Simulation summary

Compound; Symmetry; Case; Method; Result; observed
In3As5O12; I-43m, #217; -; r2SCAN+rVV10; mean atomic volume 13.4 A^3/atom; -
Cr2Mo2Te5; P-1, #2; -; r2SCAN+rVV10; "ρ 6.96 g/cc; energy relative to the most stable decomposition products 45 meV per atom; energy of cohesion 3.88 eV per atom; Fermi-level density of states 0.41 per eV per atom"; -
Cu5MnFe4In10O25; Amm2, #38; -; r2SCAN+U; ΔEf -1.66 eV per atom; -
Cs2Ni3Te4; Ibam, #72; double counting: fixed, bands: pbesol, kelvin: 600; PBEsol+DMFT at 600 K with a fixed double counting, paramagnetic; "Eg (DMFT, paramagnetic) 0.0 eV; m*/m_DFT from DMFT 1.40; Sommerfeld constant per formula unit calculated within DMFT 26.4 mJ/(mol K²); maximum persistent local moment μ_loc (one Cartesian component, paramagnetic DMFT) 0.20 Bohr magnetons; largest instantaneous local magnetic moment along one axis from DMFT 1.03 Bohr magnetons"; -
La2RuN3; Immm, #71; double counting: fixed, bands: r2scan, kelvin: 600; r2SCAN+DMFT at 600 K with a fixed double counting, paramagnetic; "Eg (DMFT, paramagnetic) 0.0 eV; m*/m_DFT from DMFT 1.40; Sommerfeld constant per formula unit calculated within DMFT 14.7 mJ/(mol K²); maximum persistent local moment μ_loc (one Cartesian component, paramagnetic DMFT) 0.50 Bohr magnetons; largest instantaneous local magnetic moment along one axis from DMFT 1.66 Bohr magnetons"; -
stishovite (silica); P42/mnm, #136; -; r2SCAN; mean atomic volume 7.8 A^3/atom; volume = 7.79 Å³/atom (diffraction)
CrGe3; Pmma, #51; no spin; r2SCAN; ΔEf 0.19 eV per atom; -
MnCo4Al3; Im-3m, #229; -; r2SCAN; mean atomic volume 11.3 A^3/atom; -